Compound  Space group  Case  Functional  Remark  Result  observed
Hf2InB2  Cmmm  (110) surface, 12.1 Å film  DFT (PBEsol)  -  surface formation energy 2.38 J/m2  -
K4RuN6O12  R-3  neutral vacancy on the oxygen sublattice (V_O) (4-fold site), 46-atom cell, from the pure elements  HSE06 hybrid DFT  doubtful: it includes the strain energy of another functional's geometry  formation energy E_f 2.51 eV  -
KSrRhH6(110)  F-43m  5.4 Å film  rev-vdW-DF2  -  theoretical VBM–CBM gap 3.05 eV  -
HfGe2BiO8  -  (100) surface slab, about 10 Å thick, with Se for the outermost O  vdW-DF2  -  WF 6.01 eV  -
AgHgF6  P-1  neutral F interstitial, 32-atom cell  MVS  -  electronic density of states near the Fermi level (within about 0.4 eV) 0.226 states/eV per atom  -
Pt3S2O2  P4232  -  DFT (PBEsol)  doubtful  electronic density of states near the Fermi level (within about 0.4 eV) 0.890 states/eV per atom  -
Zr2TiPtS8  P2/m  -  MACE-MPA-0+D3(BJ) (machine-learned potential)  -  shear modulus (VRH average) 23.11 GPa; isotropic Young's modulus in the Voigt–Reuss–Hill (VRH) scheme 57.98 GPa; νH 0.255  -
Ba2VO4  Fmmm  -  HSE06 hybrid DFT  -  theoretical VBM–CBM gap 2.15 eV  -
Cd3S2Se(010)  Fdd2  12.5 Å film  DFT (PBEsol)  -  IP 5.89 eV  -
chalcopyrite AgAlS2  -  -  DFT (PBEsol)  -  theoretical width of the largest electronic gap close to EF 1.829 eV; theoretical energy gap between occupied and unoccupied states 1.829 eV  band gap = 3.13 eV (single crystal, room-temperature gap)
K2PdF4  P4/mmm  neutral vacancy on the palladium sublattice (V_Pd), 28-atom cell  DD-PBE0  -  theoretical energy gap between occupied and unoccupied states 2.115 eV; net spin magnetic moment per cell 2 Bohr magnetons; maximum site-projected spin moment 0.523 Bohr magnetons  -
Pd3S  Cmcm  Te substituting for S, 12.5% Te  r2SCAN meta-GGA  -  lattice parameter a 7.460 Å; b 5.419 Å; lattice constant c 6.372 Å; doped-site bond distance d_avg, averaged over the 6 nearest neighbours 2.529 Å; relative change in volume per atom 2.019 %  -
FeSi2  Cmce  iron-site cobalt (Co_Fe) (site 2 of 2), 1 in 8  r2SCAN meta-GGA  -  lattice parameter a 9.876 Å; b 7.700 Å; lattice constant c 7.757 Å; doped-site bond distance d_avg, averaged over the 8 nearest neighbours 2.358 Å; relative change in volume per atom 0.597 %  -
Ca3Pt2Ni7  R-3m  neutral Ni vacancy (7-fold site), 36-atom cell  DFT (PBEsol)  -  average outward movement of the atoms coordinating the defect site 0.039 Å; maximum host-atom displacement 0.171 Å  -
ZrSnS3Se  Cm  isolated sheet, 1 layer  rev-vdW-DF2  -  energy of cleavage 0.34 J/m2  -
HfNi2As2  P-3m1  nickel-site platinum (Pt_Ni), 1 in 12  v2-sregTM  -  electronic density of states near the Fermi level (within about 0.4 eV) 0.588 states/eV per atom  -